{"compound": "PbTi₁₁N₁₁", "space_group": "P4/nmm, tetragonal", "system": "spin-restricted", "method": "r2SCAN", "volume [Å³ per atom]": 10.8}
{"compound": "Ga₃TiO₆", "space_group": "P2₁/m, monoclinic", "method": "r2SCAN+U", "volume [Å³ per atom]": 10.9}
{"compound": "GaGeF₇", "space_group": "P1̄, triclinic", "method": "r2SCAN+rVV10", "volume [Å³ per atom]": 11.3}
{"compound": "PtAu₂CrO₆", "space_group": "Pc, monoclinic", "method": "r2SCAN+U", "volume [Å³ per atom]": 12.3}
{"compound": "Fe3O3(OH)3·H2O", "space_group": "P21", "method": "r2SCAN+U+rVV10", "volume [Å³ per atom]": 7.8}
{"compound": "BaGa₂GeSe₆", "space_group": "P42₁2, tetragonal", "system": "spin-restricted", "method": "r2SCAN", "volume [Å³ per atom]": 30.5}
{"compound": "Ti₇WCo₁₆Si₈", "space_group": "Fm3̄m, cubic", "method": "r2SCAN", "volume [Å³ per atom]": 11.7}
{"compound": "SnSi₃", "space_group": "P2₁/c, monoclinic", "method": "r2SCAN", "volume [Å³ per atom]": 24.1}
{"compound": "Fe3O4", "space_group": "C2/m", "method": "r2SCAN+U", "volume [Å³ per atom]": 10.9, "measured": "Fe3O4 (Fd-3m): volume = 10.60 Å³/atom (298 K, diffraction)"}
{"compound": "CdInSbTe", "space_group": "R3m, rhombohedral", "method": "r2SCAN+rVV10", "volume [Å³ per atom]": 35.1}
{"compound": "Y₂Si₅", "space_group": "I4₁/amd, tetragonal", "method": "r2SCAN", "volume [Å³ per atom]": 19.5}
{"compound": "MgInGaO₄", "space_group": "R3m, rhombohedral", "method": "r2SCAN", "volume [Å³ per atom]": 11.6}
{"compound": "WNi₂B₂", "space_group": "C2/m, monoclinic", "method": "PBEsol", "volume [Å³ per atom]": 9.5}
{"compound": "SnMoO5", "space_group": "P-1", "method": "r2SCAN+rVV10", "volume [Å³ per atom]": 12.1}
{"compound": "ZnAuF₃", "space_group": "Pca2₁, orthorhombic", "method": "r2SCAN", "volume [Å³ per atom]": 13.4}
{"compound": "AgCrVO4", "space_group": "P-1", "method": "r2SCAN+U", "volume [Å³ per atom]": 11.3}